formula & symmetry & case & method & result & lab value \\
\hline
Ti5NbCo6 & Immm & - & BEEF-vdW & energy of formation -0.3 eV per atom & - \\
CoNiCu & P3m1 & - & LDA & orbital moment of the most magnetic element 0.071 μB & - \\
BaCuO$_{2}$ & Cmmm & -0.8% [010] uniaxial strain & HSE12s & energy relative to the unstrained cell 0.731 meV/atom; uniaxial stress, positive in tension -1.943 GPa & - \\
YCrRh$_{6}$ & P4/mmm & - & LDA & lowest optical phonon at the zone centre (negative if imaginary) 90.32 cm⁻¹ & - \\
C$_{2}$I$_{4}$O$_{2}$Pt$_{2}$ & C2/c & under an applied pressure of 1 GPa & GW (G0W0@r2SCAN) & calculated band gap 3.1 eV & - \\
HfSiO$_{4}$ & P-4m2 & - & r2SCAN & energy of formation -2.9 eV per atom & HfSiO4 (I41/amd): formation enthalpy -2050 kJ/mol (powder, 298 K, drop solution calorimetry) \\
Sn$_{5}$Si$_{4}$C$_{3}$ & Pm & same cell size and shape as Ge$_{5}$Si$_{4}$C$_{3}$ & HSE06 & calculated band gap 0.0 eV & - \\
Ti$_{2}$MoSi$_{2}$ & P4/mbm & - & PET-OMat-S (machine-learned potential) & shear modulus (Hill average) 110.4 GPa; Young's modulus (Hill average) 272.9 GPa; elastic constant C11 334.1 GPa; elastic constant C12 130.6 GPa; elastic constant C13 101.0 GPa; elastic constant C33 244.5 GPa & - \\
K$_{2}$CdSnBr$_{6}$ & R3 & - & PBEsol & lowest optical phonon at the zone centre (negative if imaginary) 33.15 cm⁻¹ & - \\
K2PbSnGeSe4 & Cm & - & PET-MAD-S 1.6 (machine-learned potential) & volume 30 Å³ per atom & - \\
BaAg$_{2}$O$_{2}$ & I4$_{1}$/amd & - & PBEsol & hole mass (harmonic mean over directions) 0.563 m_e & - \\
ordered SbScSe$_{1.5}$Te$_{1.5}$ & R3m & (0001) in-plane biaxial strain of -1.5% & rev-vdW-DF2 & volume 27 Å³ per atom & - \\
V5W3Pd4 & I4mm & I4mm order with 67% unlike pairs & HISS & calculated band gap 0.0 eV & - \\
Y$_{2}$PdCu$_{3}$Ga$_{4}$ & P-4m2 & - & r2SCAN & density of states within about 0.2 eV of the Fermi level 0.465 states/eV per atom & - \\
K$_{2}$H$_{2}$Te & C2/c & - & r2SCAN & mean electron mass 0.50 electron masses & - \\
Bi2Ir2O7 & Fd-3m & - & r2SCAN-L & volume 13 Å³ per atom & - \\